Computed values

At the HSE06 hybrid DFT level, lanthanum yttriate (LaYO₃) (C2/m) shows a cell volume per atom of 15.0 Å³ per atom.
At the HSE06 hybrid DFT level, a (100) slab of InPt₂Y (P2₁/m) (10.5 Å thick film) (remark: doubtful: it includes the strain energy of another functional's geometry) shows a specific surface energy of 0.89 J/m^2.
At the MS-PBEl level, a neutral hafnium-on-aluminum antisite (Hf_{Al}) in AlCoHf (P31m) (supercell of 27 atoms) shows a density of electronic states g(E) within roughly 0.4 eV on either side of the Fermi level of 0.649 states/eV per atom.
According to r2SCAN meta-GGA, a (001) slab of Ge₄Pd₂Sr₃ (C2/m) (17.5 Å thick film) has a density of electronic states g(E) within roughly 0.2 eV on either side of the Fermi level of 0.367 states/eV per atom.
According to DFT (PBEsol), NiSe2V2O10 (P-1) has a largest local spin magnetic moment μ_spin of 1.479 μ_B.
At the PET-MAD-S 1.6 (machine-learned potential) level, a (010) slab of Ba₂HPPd (P2₁/m) (8.8 Å thick film) shows a specific surface energy of 0.53 J/m^2.
At the r2SCAN meta-GGA level, zinc on the aluminum site (Zn_{Al}) (8-fold site) in Al₃NbRh₂ (P4/mmm) (1 out of 12) shows a substitutional energy of 0.99 eV.
At the DFT (PBEsol) level, palladium on the silver site (Pd_{Ag}) (site 3 of 3) in Ag₃AlCu₃ (R3m) (1 out of 12) shows a density of electronic states g(E) within roughly 0.4 eV on either side of the Fermi level of 0.289 states/eV per atom.
At the DFT (PBEsol) level, Ag₄BaZn (P-6m2) shows an elastic modulus C33 of 118.0 GPa, an elastic modulus C44 of 23.47 GPa, a Poisson's ratio (Voigt–Reuss–Hill average) of 0.340, a longitudinal sound speed in the polycrystalline material of 3.535 km s⁻¹, a transverse elastic wave velocity in the polycrystal of 1.739 km s⁻¹ and an elastic Debye temperature θ_D of 209.6 K.
According to DFT (PBEsol), sulfur on the bromine site (S_{Br}) (site 2 of 3) in a sheet of AlAuBr₃Cl (1 out of 18) has a computed largest energy gap near the Fermi level of 2.516 eV and a computed energy gap between occupied and unoccupied states of 0.434 eV.
According to DFT-LDA, a neutral titanium vacancy defect (Vac_{Ti}) (3-fold site) in CN₄Ti₈ (R-3m) (26-atom supercell, referenced to the pure elements) (remark: doubtful: it includes the strain energy of another functional's geometry) has a formation energy of 3.38 eV.
According to HSE06 hybrid DFT, a (11-20) slab of CaS₂Y (P6₃/mmc) (9.7 Å thick film) has an E_vac − E_F of 2.55 eV.
According to GAM, an ultrathin sheet of tantalum(IV) selenide (TaSe₂) (P-6m2) (3 ML) has a density of electronic states g(E) within roughly 0.2 eV on either side of the Fermi level of 0.781 states/eV per atom.
According to r2SCAN+D3(BJ)+SOC, a neutral platinum-on-gallium antisite (Pt_{Ga}) (5-fold site) in Ga₆PtSr (P4/mmm) (supercell of 32 atoms) has a density of electronic states g(E) within roughly 0.4 eV on either side of the Fermi level of 0.316 states/eV per atom.
Experimentally, IrP2 (P21/c) has a = 5.74, b = 5.79, c = 5.85 Å (powder, on the paper's own axes). At the r2SCAN meta-GGA level, iridium diphosphide (IrP₂) (P2₁/c) shows a unit-cell edge length a of 5.770 Å, a lattice constant b of 5.806 Å, a c-axis length of 5.870 Å and a β (conventional cell) of 111.3 degrees.
At the r2SCAN+rVV10 level, Cd₂Cs₂Cu₂S₃Se (Cm) shows a cell volume per atom of 26.9 Å³ per atom.
According to AM05, a neutral palladium vacancy defect (Va_{Pd}) (site 4 of 4) in BiPd₉V₂ (P4/mmm) (supercell of 24 atoms) has a density of electronic states g(E) within roughly 0.4 eV on either side of the Fermi level of 0.967 states/eV per atom, a spin polarization near E_F of 57.82 %, a net spin magnetic moment per cell of 5.848 μ_B and a largest local spin magnetic moment μ_spin of 1.504 μ_B.
At the r2SCAN meta-GGA level, nickel on the cobalt site (Ni_{Co}) in Co₂GePt₂Si (P4mm) (Ni doping level: 12.5%) shows a unit-cell edge length a of 3.592 Å, a c-axis length of 6.111 Å, an average of the 12 shortest interatomic distances from the doping site of 2.579 Å and a per-atom volume change ΔV/V_0 of -0.195 %.
At the r2SCAN meta-GGA level, antimony on the iridium site (Sb_{Ir}) in Ba₂BiIrN (P4/mmm) (1 out of 6) shows a density of electronic states g(E) within roughly 0.4 eV on either side of the Fermi level of 0.379 states/eV per atom.
At the DFT (PBEsol) level, a (10-10) slab of Mg₃Pd₂PtY₃ (P-62m) (6.3 Å thick film) shows a specific surface energy of 1.25 J/m^2.
Experimentally, undoped BaCrO4 (Pnma) has a band gap of 2.63 eV (powder, UV-visible diffuse reflectance). At the r2SCAN+rVV10 level, tungsten on the chromium site (W_{Cr}) in barium chromate(VI) (BaCrO₄) (Pnma) (1 out of 8) shows a computed largest energy gap near the Fermi level of 3.400 eV and a computed energy gap between occupied and unoccupied states of 3.400 eV.
According to r2SCAN+rVV10, IrSi₇Y₄ (Cmmm) (dopants on nearby sites) has a density of electronic states g(E) within roughly 0.4 eV on either side of the Fermi level of 0.398 states/eV per atom.
At the HSE06 hybrid DFT level, a (100) slab of BiLaO₂Te (I4mm) (6.1 Å thick film) shows a mean nearest-neighbour distance of 2.437 Å, a height difference between the highest and lowest nuclei in the film of 5.940 Å and a shortest interatomic contact of 2.142 Å.
According to mBEEF, Bi₂K₂LiRb₃ (R-3m) has a hole effective mass m_h* harmonically averaged over directions of 1.122 m₀.
At the HSE06 hybrid DFT level, cadmium on the gallium site (Cd_{Ga}) (site 1 of 4) in As₃Ga₆P₂Sb (Pmm2) (1 out of 12) (remark: doubtful: it includes the strain energy of another functional's geometry) shows a substitutional energy of 1.38 eV.
At the PET-OMAD-S (machine-learned potential) level, copper on the mercury site (Cu_{Hg}) in CdHgMgTe₃ (Cm) (1 out of 6) shows a substitutional energy of 0.46 eV.
According to DFT (PBEsol), a (10-10) slab of AgCl₃Mg (P-31m) (11.4 Å thick film) has a specific surface energy of 0.25 J/m^2.
At the r2SCAN+SOC level, FLaPRh (P4/nmm) shows a density of electronic states g(E) within roughly 0.2 eV on either side of the Fermi level of 0.364 states/eV per atom.
At the HSE06 hybrid DFT level, a (001) slab of Mo₂O₆W (P4₂/mnm) (16.2 Å thick film) shows a density of electronic states g(E) within roughly 0.2 eV on either side of the Fermi level of 0.107 states/eV per atom.
According to r2SCAN meta-GGA, a (001)-cut slab of Au₂Ni (thickness ≈ 13 Å, Cu substituted for the outermost Au) has a density of electronic states g(E) within roughly 0.2 eV on either side of the Fermi level of 0.612 states/eV per atom, a spin polarization near E_F of -51.01 % and a largest local spin magnetic moment μ_spin of 0.689 μ_B.
At the DFT-LDA level, the (11-20) surface of YAgOSe (R-3m) (5.9 Å film) (remark: doubtful: the cells may differ in a second way, such as a distortion that only some of them made, so their differences needn't come from the stated change) shows a CBM depth below vacuum of 3.58 eV.
According to DFT (PBEsol), a neutral zirconium-on-magnesium antisite (Zr_{Mg}) (site 1 of 2) in Mg₄N₈Nb₃Zr (R-3m) (32-atom supercell, referenced to the pure elements) has a formation energy of -1.78 eV.